DFT results

When orthorhombic GaAlNAs (space group No. 17) (biaxially strained by +1% in the (010) plane) is calculated with DFT (PBEsol) (remark: doubtful), the electron-phonon resistivity at 300 K is 73.8 μΩ cm. We ran hybrid DFT (HSE06) on orthorhombic MgHg4STe4 (space group No. 44) (uniaxially strained by -1% along [001]) and found that its volume per atom is 32.6 Å³/atom. When Ca3GeO (space group Imma) is calculated with HISS, the calculated electronic band gap is 0.84 eV. When it is measured, the band gap is 0.8 eV (powder, diffuse reflectance). When SrAl2H2 (space group P-3m1) is calculated with HSEsol, the volume per atom is 16.2 Å³/atom. Experiment gives it a volume of 16.75 Å³/atom (diffraction). We ran DFT (r2SCAN) on TiTaMnNi (space group F-43m) (+1% biaxial strain in the (001) plane) and found that its volume per atom is 13.8 Å³/atom. We ran WC on Sc3Co2Ga (space group P4/mmm) (-1.2% uniaxial strain along [001]) and found that its magnetization M is 0.13 μ_B/atom. When monoclinic CaCdAl8O14 (space group No. 5) is calculated with DFT (PBEsol), the ε_∞ (isotropic average) is 2.983 and the zero-frequency electronic refractive index (directional average) is 1.727. When cubic TiAgCu2 (space group No. 225) is calculated with DFT (r2SCAN), the volume per atom is 14.0 Å³/atom. When Rb2SeO2F4 (space group I4/mmm) is calculated with hybrid DFT (HSE06), the lowest zone-center optical phonon frequency (negative if imaginary) is 35.36 1/cm. We ran DFT (PBEsol) on trigonal ZrV3In2C2 (space group No. 156) and found that its ΔH_f is -0.47 eV/atom. When tetragonal FeRh4 (space group No. 87) is calculated with PET-OMat-S (machine-learned potential) (remark: not the ground state), the compression modulus is 202 GPa. When rhombohedral Au2ZnSb (space group No. 160) is calculated with MACE-MPA-0 (machine-learned potential), the lowest zone-center optical phonon frequency (negative if imaginary) is 60.16 1/cm. We ran DFT (PBEsol) on cubic BAs (space group No. 216) (uniaxially strained by +0.8% along [110]) (remark: without LO-TO splitting) and found that its highest Γ-point phonon frequency is 690 1/cm. When unstrained BAs (zinc blende, F-43m) is measured, the highest zone-centre phonon is 698 cm⁻¹ (single crystal, 294 K, Raman spectroscopy). We ran vdW-DF-C09 on rhombohedral La2Te2S (space group No. 166) and found that its ΔH_f is -1.68 eV/atom. We ran HSE06+D3(BJ) on rhombohedral Ta2CTe2 (space group No. 166) and found that its C33 is 103.2 GPa, its C44 is 18.72 GPa and its VRH Poisson's ratio is 0.261. We ran rMS-RPBEl on orthorhombic InNbO4 (space group No. 30) (biaxially strained by +2.4% in the (001) plane, cell otherwise fixed) and found that its strain-induced change in total energy is 14.53 meV per atom and its mean biaxial stress (tension positive) is 8.019 GPa. When monoclinic MoNbCN (space group No. 11) is calculated with PET-OMat-S (machine-learned potential) (remark: without LO-TO splitting), the highest Γ-point phonon frequency is 686 1/cm. When trigonal In6N3PAs2 (space group No. 157) (under 2 GPa pressure) is calculated with OFR2, the N(E) within ~0.4 eV of E_F is 0.140 states/eV per atom. When Co2In2Ge (space group P-3m1) is calculated with SevenNet-0 (machine-learned potential), the volume per atom is 16.3 Å³/atom. We ran r2SCAN+D3(BJ) on trigonal NbReSSe3 (space group No. 156) (remark: without LO-TO splitting) and found that its highest Γ-point phonon frequency is 381 1/cm. When orthorhombic Si2Te (space group No. 63) (under 2 GPa pressure) is calculated with r2SCAN+rVV10, the lattice parameter along the a axis is 3.934 angstrom, the lattice constant b is 19.76 angstrom, the lattice constant c is 3.808 angstrom, the density ρ is 4.124 g/cm3 and the average nearest-neighbor distance is 2.402 angstrom. We ran HSE03 on orthorhombic Sc2Zn2Sn (space group No. 65) and found that its lowest zone-center optical phonon frequency (negative if imaginary) is 79.00 1/cm. When monoclinic SnGe2SSeTe (space group No. 8) is calculated with optB88-vdW, the calculated electronic band gap is 0.61 eV. We ran r2SCAN+rVV10 on monoclinic PdGeS2Se (space group No. 12) and found that its mean separation ⟨d⟩ between palladium and its 4 closest neighbors is 2.392 angstrom.